Compound; Space group; Case; Theory; Result; experiment
magnesium niobium vanadium oxide (Mg2Nb2VO8); C2/c; -; r²SCAN+U; total magnetic moment per atom 0.00 μ_B/atom; -
GeSiS3; P21/c; -; r²SCAN+rVV10; average volume per atom 23.2 Å³/atom; -
Ho2V2C3; C2/m; -; r²SCAN; enthalpy of formation -0.58 eV/atom; -
BaGe2P2; P42mc; -; r²SCAN; "ρ 4.57 g/cm3; decomposition energy (negative if stable) -21 meV/atom; E_coh 3.94 eV/atom"; density = 4.6 g/cm³ (single crystal, measured density)
potassium gadolinium sulfide (KGdS2); R-3m; -; r²SCAN+rVV10; enthalpy of formation -2.16 eV/atom; -
hawleyite (cadmium sulfide); -; -; r²SCAN, at 300 K with vibrations; phonon-corrected volume V at room temperature from the r2SCAN meta-GGA 25.52 Å³/atom; volume = 24.81 Å³/atom (diffraction)
intermetallic TaSn2; Fddd; -; r²SCAN; computed E_gap 0.00 eV; -
dysprosium indate; P63cm; -; HSE; "ρ 7.75 g/cm3; decomposition energy (negative if stable) -1 meV/atom"; -
bismuth rhenium oxide (BiRe2O6); C2/c; (100)-oriented surface; r²SCAN; work function 2.99 eV; -
Cu3AsTe4; I-42m; -; r²SCAN; total magnetic moment per atom 0.00 μ_B/atom; -
gadolinium bismuth telluride (GdBiTe3); R3m; -; HSE; computed E_gap 1.52 eV; -
Y2SiI2; R-3m; -; G0W0@r²SCAN; "electron energy at the onset of rapid impact ionization from G0W0 3.58 eV; computed G₀W₀ bandgap Eg entering the impact ionisation rates 0.66 eV; G0W0 onset of fast hole-initiated impact ionisation 3.8 eV; G0W0 electron lifetime at 15 eV above the CBM 0.46 fs"; -